crystal, space group, case, lab value, method, remark, result
Ni6FeMn, "P4/mmm, No. 123", -, -, DFT-PBE, -, computed band gap 0.00 eV
ordered In0.75Ga0.25Te, "I422, No. 97", -, -, DFT (LDA), -, formation energy -0.22 eV per atom
LiSi2N3, "Cmc2_1, No. 36", "H_i^×, simulation box of 36 atoms", "undoped LiSi2N3 (Cmc21): optical gap 6.4 eV (the energy of exciton creation, at an unstated temperature, by diffuse reflectance)", HSE03, -, computed widest gap near the Fermi level 3.631 eV; computed gap between filled and empty levels 1.713 eV; net spin moment of the cell 1 μB; largest spin moment on one atom 0.059 μB
InAlGa2O6, P1, "neutral In-on-Ga antisite (site 2 of 2), 30-atom cell", -, DFT (r2SCAN), -, mean outward shift of the defect site's first shell of neighbours 0.210 Å; largest shift of a host atom 0.464 Å
corundum-type gallia, -, -, "band gap 5.1 eV (α, corundum)", LAK, -, computed widest gap near the Fermi level 4.086 eV; computed gap between filled and empty levels 4.086 eV
NiCoIrSi6, "P3m1, No. 156", -, -, DFT (LDA), -, density of states within about 0.2 eV of the Fermi level 0.236 states/eV per atom
Tl3AsSeS2, "Cm, No. 8", -, -, DFT-PBE, -, volume 30.3 Å³ per atom
FeMnSeTe, "Pmm2, No. 25", "2D slab, 1-layer-thick film", -, PBE+D3(BJ), -, mean distance to the nearest neighbour 2.436 Å; height between the outermost atoms 3.449 Å; lattice constant a 3.509 Å; lattice constant b 3.624 Å
PtCdF6, "R-3, No. 148", "V_Cd^×, simulation box of 32 atoms", -, DFT (LDA), -, net spin moment of the cell 2 μB; largest spin moment on one atom 0.284 μB
BiSbSe3, R3m, -, -, r2SCAN+rVV10, -, volume 28.1 Å³ per atom
silver cobalt oxide (AgCoO2), "R-3m, No. 166", "(11-20) surface, 7.1 Å thick film", -, DFT (r2SCAN), -, electron affinity 4.57 eV
magnesium germanium nitride (MgGeN2), "P3m1, No. 156", "(11-20) surface, 8.0 Å thick film", -, PBE+D3, doubtful: it includes the strain energy of another functional's geometry, surface energy 1.46 J/m²